We ran DFT-PBEsol on CuInSnO4 [Pmc21] (remark: doubtful) and found that its near-Fermi-level density of states (DOS, window half-width ≈ 0.4 eV) is 0.127 states/eV per atom.

When Zr6Au2Cu [C2/m] (+1.2% shear strain between [010] and [100]) is calculated with DFT-PBE, the average nearest-neighbor distance is 2.939 Å, the minimum first-shell distance around Zr is 2.936 Å and the maximum first-shell Zr–neighbour separation r_max is 3.339 Å.

When TiTaO4 [Pmn21] ((100)-plane biaxial strain: +2%, cell clamped out of plane) is calculated with LAK, the magnetic moment per atom is 0.11 μB/atom.

We ran DFT-r2SCAN on InAl5As6 [Pmm2] (remark: without LO-TO splitting) and found that its highest Γ-point phonon frequency is 383 cm⁻¹.

When AgCuCl2 [P4/mmm] is calculated with SevenNet-l3i5 (machine-learned potential) (remark: without LO-TO splitting), the highest Γ-point phonon frequency is 204 cm⁻¹.

We ran DFT-r2SCAN on Hf2ZrNiSi4 [Pm] (-1% uniaxial strain parallel to [010]) and found that its lattice parameter along the a axis is 5.114 Å, its b-axis lattice constant is 3.715 Å, its cell length c is 6.952 Å, its density is 7.901 g/cm^3, its average nearest-neighbor distance is 2.470 Å and its minimum first-shell distance around Si is 2.266 Å.

When HfZr2S6 [Immm] is calculated with DFT (LDA), the density is 5.302 g/cm^3, the average nearest-neighbor distance is 2.645 Å, the lattice parameter along the a axis is 4.345 Å, the b-axis lattice constant is 6.133 Å, the cell length c is 13.01 Å and the ⟨d⟩ from the S site to its 4 NNs is 2.657 Å.

We ran PBE+D3(BJ) on ZrPt2Se6 [P-3m1] (+2% uniaxial strain along [1-100], other dimensions held) and found that its near-Fermi-level density of states (DOS, window half-width ≈ 0.2 eV) is 0.149 states/eV per atom, its E_strained − E_unstrained is 3.921 meV per atom and its uniaxial normal stress (compression negative) is 2.892 GPa.

We ran PET-MAD-S 1.6 (machine-learned potential) on ScInN2 [R-3m] and found that its bulk modulus B0 is 199 GPa.

When MgZn3O4 [P3m1] is calculated with DFT-r2SCAN, the isotropic shear modulus μ (Hill approximation) is 44.19 GPa, the VRH Young's modulus is 120.2 GPa, the elastic constant C11 is 209.1 GPa, the elastic constant C12 is 122.2 GPa and the elastic constant C13 is 106.5 GPa.

We ran TPSS on Ti2SnGeO8 [Cmm2] and found that its calculated band gap Eg is 1.76 eV.

When Sr2CaTeO6 [C2/m] is calculated with DFT-PBEsol, the density is 5.247 g/cm^3, the average nearest-neighbor distance is 2.083 Å, the lattice parameter along the a axis is 9.982 Å, the b-axis lattice constant is 5.785 Å, the cell length c is 5.857 Å and the angle β between the conventional lattice vectors a and c is 124.8 °.

We ran DFT (LDA) on ZrN [P63/mmc] (-0.5% uniaxial strain parallel to [0001]) (remark: doubtful) and found that its average Fermi velocity is 4.752 10⁵ m/s.

We ran rev-vdW-DF2 on PbMoS2Se2 [Cm] and found that its cell volume per atom is 22.8 Å^3/atom.

When B20 RuSi is calculated with DFT-PBE, the min. optical phonon freq. at Γ (imag. as negative) is 157.3 cm⁻¹.

We ran SCAN on VNbO4 [Pc] and found that its magnetic moment per atom is 0.33 μB/atom.

We ran DFT-PBEsol on K4PtNiH4 [P4/mmm] and found that its isotropic shear modulus μ (Hill approximation) is 10.77 GPa, its VRH Young's modulus is 27.25 GPa, its elastic constant C11 is 34.45 GPa, its elastic constant C12 is 17.12 GPa, its elastic constant C13 is 7.91 GPa and its elastic constant C33 is 39.35 GPa.

We ran optB88-vdW on PdHg2Zn [Pmm2] (+1.5% (001) biaxial strain) and found that its cell volume per atom is 19.3 Å^3/atom.

We ran DFT-PBEsol on ScV [R-3m] (remark: doubtful) and found that its cell volume per atom is 17.3 Å^3/atom.

When MnI2 [C2/m] (+3.6% uniaxial strain along [010]) is calculated with DFT-PBEsol, the highest spin moment of any atom is 4.364 μB. As measured, unstrained MnI2 (CdI2 type, P-3m1) has an ordered moment of 4.6 μB (for Mn, helimagnetic phase).

We ran MS2 on K6PAs [P-6m2] (remark: doubtful: it includes the strain energy of another functional's geometry) and found that its E_f is -0.30 eV per atom.

When ZrSe2 [P42/nmc] is calculated with DFT-HSE06, the calculated band gap Eg is 1.18 eV. When ZrSe2 (P-3m1) is measured, the band gap is 1.12 eV (single crystal, optical absorption).

We ran DFT-r2SCAN on MgZnO2 [R-3m] (-2.25% [0001] uniaxial strain, lateral dimensions fixed) and found that its E_strained − E_unstrained is 5.299 meV per atom and its uniaxial normal stress (compression negative) is -7.952 GPa.

We ran DFT-r2SCAN on LuGaAl2O6 [R3] and found that its hole eff. mass (directional harmonic avg.) is 1.846 m₀.

When BAlSbAs [Cm] is calculated with DFT-HSE06 (remark: doubtful: it includes the strain energy of another functional's geometry), the energy relative to the Pm ordering with 50% unlike pairs is -42.19 meV per atom.

We ran SCAN on D022 TiAl3 [I4/mmm] and found that its calculated band gap Eg is 0.00 eV. When TiAl3 (phase not stated) is measured, the band gap is 0 eV (metallic, no gap).

When AgMg2GaSe4 [Pmn21] (+2.4% (010) biaxial strain) is calculated with DFT-r2SCAN, the effective mass of electrons is 0.17 m₀.

When B2 LiHg (in the LiIn lattice) is calculated with DFT-r2SCAN (remark: without LO-TO splitting), the highest Γ-point phonon frequency is 237 cm⁻¹.

When RuNi3Ge2Si2 [Pm] is calculated with DFT-PBEsol, the lattice parameter along the a axis is 5.486 Å, the b-axis lattice constant is 3.103 Å, the cell length c is 6.041 Å, the density is 7.727 g/cm^3, the average nearest-neighbor distance is 2.332 Å and the angle β between the conventional lattice vectors a and c is 90.08 °.

We ran DFT-PBE on ZnGa2GeO6 [I4/m] and found that its calculated min. direct gap is 0.534 eV.

We ran DFT-PBE on Al3Ni2 [R-3m] (+2% [0001] uniaxial strain, lateral dimensions fixed) and found that its average nearest-neighbor distance is 2.517 Å, its minimum first-shell distance around Al is 2.452 Å and its maximum first-shell Al–neighbour separation r_max is 2.892 Å.

We ran DFT-PBE on Mg4SiGe [R-3m] (+1.6% (0001) biaxial strain) and found that its (0001) out-of-plane strain is -0.646 %.